First-principles data

| formula | space group | system | functional | remark | result | expt. |
|---|---|---|---|---|---|---|
| zinc-blende HfC | F-43m | - | r²SCAN | - | crystal density 9.996 g/cm³; mean nearest-neighbour distance 2.174 Å; unit cell dimension a 5.021 Å; mean distance between the hafnium site and the 4 closest atoms 2.174 Å | HfC (NaCl type, Fm-3m): density = 12.6 g/cm³ |
| trigonal Hf1 N1 Pb1 Sb1 | #156 | - | GGA-PBEsol | - | N(E) within ~0.2 eV of E$_F$ 0.424 states/eV per atom; mean Fermi velocity ⟨v$_F$⟩ 8.202 10⁵ m/s | - |
| orthorhombic Al2 Lu1 O6 Sc1 | #51 | - | r²SCAN | - | computed minimum vertical band gap 4.224 eV | - |
| Cd2AsPTe6 | Cm | +0.75% uniaxial strain along [010] | PBE+D3(BJ) | - | V/N 30.6 A^3/atom | - |
| trigonal ordered InP$_{0.5}$As$_{0.5}$ | #156 | - | PBEsol+D3(BJ) | - | V/N 26.0 A^3/atom | - |
| orthorhombic O6 Si2 Sn1 | #21 | under uniaxial strain of +2.4% in the [010] direction | HSE06@PBE | - | computed minimum vertical band gap 5.103 eV | - |
| monoclinic C1 N5 Nb6 | #10 | - | PET-MAD-S 1.6 (machine-learned potential) | without LO-TO splitting | highest-frequency Γ mode without LO–TO splitting 722 cm-1 | - |
| LuCrO3 | Pnma | at 3 GPa | PET-OMat-S+D3(BJ) (machine-learned potential) | not the ground state; without LO-TO splitting | highest-frequency Γ mode without LO–TO splitting 686 cm-1 | - |
| fcc Ni | - | - | LDA | - | N(E) within ~0.2 eV of E$_F$ 1.609 states/eV per atom; mean Fermi velocity ⟨v$_F$⟩ 2.926 10⁵ m/s; near-E$_F$ spin polarization -78.54 %; max. atomic spin moment m$_s$ 0.639 μB | ordered moment = 0.62 μB (for Ni, neutron scattering) |
| cubic Co1 P1 Zr1 | #216 | - | LDA | - | formation enthalpy -1.12 eV/atom | - |
| ScLuO3 | P3m1 | - | r²SCAN | doubtful: it includes the strain energy of another functional's geometry | formation enthalpy -3.74 eV/atom | - |
| orthorhombic Cu1 Se1 | #63 | - | PBEsol+D3(BJ) | doubtful: it includes the strain energy of another functional's geometry | formation enthalpy -0.03 eV/atom | formation enthalpy = -36.8 kJ/mol, or -0.1907 eV/atom (β, 298 K) |